Q: What does the study of a defect (r2SCAN, against HSE06's band edges) give for interstitial fluorine (F$_{i}$) in orthorhombic cadmium aluminate [Pnma]?
A: The defect formation energy for a midgap Fermi level, minimized over the allowed atomic chemical potentials is 4.26 eV and the formation energy of interstitial F at mid-gap, referenced to elemental F is 1.22 eV.

Task: estimate the r2SCAN+D4 result for hexagonal GeSb2Te4 [R-3m].
Answer: bulk modulus B 31 GPa

Q: What does HSE06 hybrid DFT give for BaPbBi4NiTiSi12O36 [P3]?
A: The calculated band gap is 2.48 eV.

Q: What does r2SCAN meta-GGA give for interstitial H in Mn3Al2Si4 [C222] (remark: may include the filling of a band)?
A: The E$_b$ of one added H atom is -1.05 eV.

Q: What does r2SCAN meta-GGA give for orthorhombic K$_2$Sc$_{12}$Ge$_3$PS$_{11}$ [Ama2]?
A: The E$_{surf}$ for the lowest-energy termination of the most easily formed face is 0.35 J/m2 and the work function ϕ of the energetically favoured termination of the easiest-to-form crystal face is 0.80 eV.

Task: estimate the r2SCAN meta-GGA result for orthorhombic Ba$_4$RuO$_5$ [Immm].
Answer: magnetization M 0.00 μB/atom

Task: estimate the r2SCAN meta-GGA result for monoclinic Mn$_{10}$Zn$_2$C$_5$(100) surface [C2/m].
Answer: surface formation energy 1.68 J/m2

Q: What does HSE06 hybrid DFT give for monoclinic Sn$_5$O$_8$ [P2$_1$/c]?
A: The calculated band gap is 1.45 eV.

Q: What does r2SCAN meta-GGA give for orthorhombic TiNiRh$_2$(110) surface [Cmcm]?
A: The vacuum work function is 4.81 eV.

Q: What does r2SCAN meta-GGA give for orthorhombic Ca$_6$ZrO$_8$ [Fmmm]?
A: The average volume per atom is 14.2 A^3/atom.

Q: What does r2SCAN meta-GGA give for tetragonal BaV$_4$C$_4$ [P-42m]?
A: The magnetization M is 0.00 μB/atom.

Q: What does r2SCAN+rVV10 give for hexagonal NaSrP [P-62m]?
A: The elastic shear modulus is 32 GPa and the modulus of elasticity is 78 GPa.

Q: What does r2SCAN meta-GGA give for orthorhombic YTaN$_2$(012) surface [Pnma]?
A: The vacuum work function is 2.77 eV.

Q: What does r2SCAN meta-GGA give for orthorhombic Hf$_2$CuZnGe$_2$ [Pmc2$_1$]?
A: The bulk modulus B is 139 GPa.

Q: What does r2SCAN meta-GGA give for triclinic Hf$_2$Zn$_2$N [P-1]?
A: The elastic shear modulus is 63 GPa and the modulus of elasticity is 162 GPa.

Task: estimate the r2SCAN meta-GGA result for orthorhombic Sr$_2$Ag$_5$Zn$_5$ [Pmmm].
Answer: average volume per atom 19.9 A^3/atom

Task: estimate the r2SCAN+rVV10 result for InTeS [P21/c].
Answer: mass density 5.50 g/cc, energy above the convex hull of competing phases 58 meV/atom and atomisation energy per atom 3.24 eV atom⁻¹

Task: estimate the r2SCAN+rVV10 result for La3SnSb4S12 [P1] (remark: the magnetic order is undecided).
Answer: largest local moment 0.15 μ_B and magnetization 0.02 T

Q: What does RPBE give for orthorhombic CoCu$_2$GaSb$_2$ [I2$_1$2$_1$2$_1$] (remark: relaxed again to a volume 8% larger than its try's)?
A: The DFT (RPBE) adsorption energy for H* is -0.23 eV.

Q: What does r2SCAN+rVV10 give for tetragonal indium sulfide?
A: The mass density is 4.57 g/cc, the energy above the convex hull of competing phases is -35 meV/atom and the atomisation energy per atom is 3.68 eV atom⁻¹.
Measurements on it find a density of 4.613 g/cm³ (β, single crystal) and a cohesive energy of 3.45 eV per atom (heats of formation).

Task: estimate the r2SCAN meta-GGA result for rhombohedral Sc$_2$Be$_{17}$ [R-3m].
Answer: mass density 2.25 g/cc, energy above the convex hull of competing phases -2 meV/atom, atomisation energy per atom 4.01 eV atom⁻¹ and DOS at E$_F$ 0.18 per eV per atom
Experiment gives Sc2Be17 (phase not stated) a density of 2.146 g/cm³ (X-ray density).

Task: estimate the DFT (PBEsol) result for orthorhombic barium ferrate [Pnma] (compare: mixture).
Answer: volume calculated with the PBEsol functional 14.75 A^3/atom, PBEsol formation energy -1.816 eV atom⁻¹ and maximum local magnetic moment (PBEsol) 1.15 μ_B
As measured, it has a volume of 15.08 Å³/atom (diffraction).

Q: What does r2SCAN meta-GGA give for monoclinic Cu$_2$Nb$_7$TcO$_{20}$F [Cm]?
A: The average volume per atom is 11.0 A^3/atom.

Task: estimate the r2SCAN meta-GGA result for cubic TiTaC [F-43m].
Answer: ΔE$_f$ -0.64 eV atom⁻¹

Q: What does r2SCAN meta-GGA give for hexagonal CrAl$_3$C$_3$ [P6$_3$/mmc]?
A: The largest local moment is 2.54 μ_B, the magnetization is 0.00 T and the energetic preference for ferromagnetism over the lowest-lying alternative ordering is -88 meV per magnetic atom.

Q: What does HSE06 hybrid DFT give for tetragonal LaVO4 [I41/amd]?
A: The calculated minimum direct energy gap is 4.60 eV.

Task: estimate the r2SCAN meta-GGA result for AgF2 [Cmc21].
Answer: ΔE$_f$ -1.22 eV atom⁻¹
Experimentally, AgF2 (Pbca) has a formation enthalpy of -354 kJ/mol (298.15 K).

Q: What does r2SCAN meta-GGA give for monoclinic Mg$_2$PtSn$_2$O$_8$(100) surface [C2/m]?
A: The surface formation energy is 0.70 J/m2.

Task: estimate the r2SCAN meta-GGA result for cubic ordered GaSb$_{0.125}$As$_{0.875}$(110) surface [F-43m].
Answer: surface formation energy 0.67 J/m2

Q: What does HSE06 hybrid DFT give for trigonal ordered Sc$_{0.25}$Al$_{0.75}$N [P3m1]?
A: The calculated minimum direct energy gap is 4.64 eV, the mass density is 3.48 g/cc and the energy above the convex hull of competing phases is 130 meV/atom.

Task: estimate the r2SCAN meta-GGA result for orthorhombic YAgSe$_2$ [Pnma].
Answer: mass density 5.74 g/cc, energy above the convex hull of competing phases 8 meV/atom and atomisation energy per atom 4.44 eV atom⁻¹
In experiments on YAgSe2 (orthorhombic, AgErSe2 type, P212121), the density is 5.79 g/cm³ (X-ray density).

Task: estimate the HSE06 hybrid DFT result for monoclinic Ca$_7$MgCd$_2$O$_{10}$ [Cm] (carriers: electrons).
Answer: minimum eigenvalue of the electron effective mass tensor at the HSE06 level 0.39 mₑ, HSE06 electron effective mass along the heaviest direction 0.42 mₑ, assured HSE06 electron DOS effective mass 0.40 mₑ, n-type Fermi surface complexity factor N$_v$*K* from HSE06 1, assured HSE06 conduction-band complexity factor 1 and smallest HSE06-calculated vertical energy difference between the electron band and the next band near the CB edge 1.27 eV